| compound | symmetry | case | method | remark | result | experiment |
|---|---|---|---|---|---|---|
| Co2 Fe3 Ni1 | P-3m1, No. 164 | (11-20) facet, 6.0 Å thin film | r2SCAN+rVV10 | - | magnetic moment per atom 2.24 μB per atom | - |
| WC-type niobium mononitride | - | (11-20) facet, 5.9 Å thin film | PET-OMat-S (machine-learned potential) | - | surface energy 2.68 J m-2 | - |
| Al4 Ta1 Ti1 | Amm2, No. 38 | (010) facet, 7.8 Å thin film | GGA-PBE | doubtful: it includes the strain energy of another functional's geometry | surface energy 1.84 J m-2 | - |
| tantalum(V) oxide (Ta<sub>2</sub>O<sub>5</sub>) | Cmmm, No. 65 | N substituting for O (N<sub>O</sub>) (site 3 of 3), 5% N substitution | DFT-LDA | doubtful | highest spin moment of any atom 0.235 μ_B | - |
| 3R-MoSSe | R3m, No. 160 | isolated sheet, 2 monolayers | HSE06@PBE | doubtful | VBM depth below vacuum 5.94 eV | - |
| Al1 In1 O3 | R32, No. 155 | - | vdW-DF-cx | doubtful | harmonic mean of the directional hole effective masses 1.826 m0 | - |
| ScSnGeSbSe5 | P3m1 | - | rev-vdW-DF2 | - | formation energy -0.70 eV per atom | - |
| Bi2 Ge1 Te4 | - | neutral antisite Te on the Bi sublattice (Te<sub>Bi</sub>) in a sheet, biaxial strain ε<sub>∥</sub> = +1%, cell size 28 atoms, pure-element references | RPBE | doubtful: it includes the strain energy of another functional's geometry | E<sub>f</sub> 1.44 eV | - |
| In5 P2 Sb3 | Imm2, No. 44 | (100) facet, 8.9 Å thin film | GGA-PBEsol | - | VBM depth below vacuum 4.82 eV | - |
| aluminium niobate (AlNbO<sub>4</sub>) | Cmmm, No. 65 | (010) facet, 6.6 Å thin film | GGA-PBE | - | mean distance to the closest neighbouring atom 1.893 Å; height difference between the highest and lowest nuclei in the film 6.071 Å; min. internuclear distance 1.827 Å | - |
| Mo1 Si6 W2 | Immm, No. 71 | (001) facet, 9.7 Å thin film | GGA-PBE | - | density of states N(E) averaged over approximately E<sub>F</sub> ± 0.2 eV 0.512 states/eV per atom | - |
| HZO (HfZrO<sub>4</sub>) | Pc, No. 7 | (010) facet, 5.0 Å thin film | DFT-LDA | - | computed minimum direct energy gap 3.453 eV | - |
| Li4 S1 Se3 | P3m1, No. 156 | - | PET-OMat-S (machine-learned potential) | - | VRH shear modulus G 13.91 GPa; Young's modulus (Voigt–Reuss–Hill average) 36.55 GPa; maximum zone-centre phonon frequency ω<sub>max</sub> of the modelled cell 330.1 1/cm; formation energy referenced to the P63/mmc phases of LiS and LiSe 8.400 meV/atom; Poisson's ratio ν<sub>H</sub> in the Hill approximation 0.314; longitudinal wave velocity of the polycrystalline aggregate 3.945 km s⁻¹ | - |
| C1 Hf2 O1 | R-3m, No. 166 | neutral Hf monovacancy (V<sub>Hf</sub>), 28 atoms/cell | r2SCAN meta-GGA | - | average displacement of first-nearest-neighbor atoms away from the defect site 0.126 Å; max. displacement of host atoms 0.189 Å | - |
| Pt3 Ru1 | Imm2, No. 44 | - | r2SCAN meta-GGA | doubtful: it includes the strain energy of another functional's geometry | formation energy 0.11 eV per atom | - |
| Ge1 Ni2 Si1 Sr2 | Pmm2, No. 25 | Al substituting for Ge (Al<sub>Ge</sub>), on 1 of 4 sublattice sites | PET-OMat-S (machine-learned potential) | - | substitutional energy 0.83 eV | - |
| Al9 Co7 | Pm-3m, No. 221 | neutral antisite Co on the Al sublattice (Co<sub>Al</sub>) (next to 8 Al and 6 Co), Co-rich environment, 32 atoms per supercell | optB86b-vdW | doubtful: it includes the strain energy of another functional's geometry | E<sub>f</sub> -2.92 eV | - |
| cobalt (Co) | Fm-3m, No. 225 | (111) facet, 16.0 Å thin film | revPBE | - | electron work function 4.63 eV | Co (fcc, Fm-3m): work function = 5 eV |
| S5 Sc4 Se1 | - | neutral S monovacancy (V<sub>S</sub>) (site 3 of 5) in a sheet, 30-atom supercell, referenced to the pure elements | r2SCAN+D3(BJ)-ATM | - | E<sub>f</sub> 3.04 eV | - |
| titania(B) | C2/m, No. 12 | (001) facet, 18.8 Å thin film | GGA-PBEsol | - | surface energy 0.57 J m-2 | TiO2 (rutile, P42/mnm): mean surface energy = 2.2 J/m² (anhydrous surface) |
| AgAl | P-3m1 | (10-10) surface, 7.7 Å film | WC | doubtful | density of states N(E) averaged over approximately E<sub>F</sub> ± 0.2 eV 0.308 states/eV per atom | - |
| β-gallia | - | (100) facet, 17.9 Å thin film | HSE06@PBE | - | CBM depth below vacuum 4.38 eV | electron affinity = 4 eV (single crystal, (100) face, photoemission spectroscopy) |
| barium chloride (BaCl<sub>2</sub>) | - | (001)-cut slab, thickness ≈ 9 Å, F substituted for the outermost Cl | GGA-PBEsol | - | VBM depth below vacuum 6.14 eV | - |
| Ge1 O4 Si1 | C222<sub>1</sub>, No. 20 | (110) facet, 5.1 Å thin film | MACE-MPA-0 (machine-learned potential) | - | surface energy 0.55 J m-2 | - |
| Mo3 S4 Se2 | - | I substituting for S (I<sub>S</sub>) (site 3 of 4) in a sheet, on 1 of 12 sublattice sites | GGA-PBE | - | unit cell dimension a 3.246 Å; b-axis lattice constant 16.89 Å; thickness between the outermost atoms 3.714 Å; avg. dopant–NN distance (3 neighbors) 2.876 Å; areal strain based on area per atom 1.261 % | - |
| N2 V1 W1 | Imm2, No. 44 | (100) facet, 7.0 Å thin film | GGA-PBEsol | - | density of states N(E) averaged over approximately E<sub>F</sub> ± 0.2 eV 0.534 states/eV per atom | - |
| Al3 Ga1 O6 | Cm, No. 8 | - | DFT-LDA | - | formation energy referenced to the C2/m phases of Ga<sub>2</sub>O<sub>3</sub> and Al<sub>2</sub>O<sub>3</sub> 5.537 meV/atom | - |
| B2 TiRu | Pm-3m | neutral Ti vacancy, 32-atom cell, Ti-rich | optB86b-vdW | doubtful: it includes the strain energy of another functional's geometry | E<sub>f</sub> 4.01 eV | - |
| wurtzite cuprous iodide | - | Cd substituting for Cu (Cd<sub>Cu</sub>), on 1 of 18 sublattice sites | GGA-PBEsol | - | substitutional energy 0.94 eV | - |
| barium zinc oxysulfide (BaZnOS) | Cmcm, No. 63 | (100) facet, 3.9 Å thin film | optB88-vdW | - | computed band gap 3.06 eV | bulk BaZnOS (Cmcm): optical gap = 3.9 eV (give or take 0.3, at an unstated temperature, by diffuse-reflectance spectroscopy) |
| Ge1 N4 Si2 | P2<sub>1</sub>/m, No. 11 | O substituting for N (O<sub>N</sub>) (site 3 of 4), on 1 of 16 sublattice sites | GGA-PBEsol | - | unit cell dimension a 7.872 Å; b-axis lattice constant 2.969 Å; lattice parameter c 7.854 Å; avg. dopant–NN distance (3 neighbors) 1.894 Å; change in average atomic volume 2.018 % | - |
| C1 N1 Nb2 | P-6m2, No. 187 | - | DFT-LDA | - | density of states N(E) averaged over approximately E<sub>F</sub> ± 0.4 eV 0.486 states/eV per atom | - |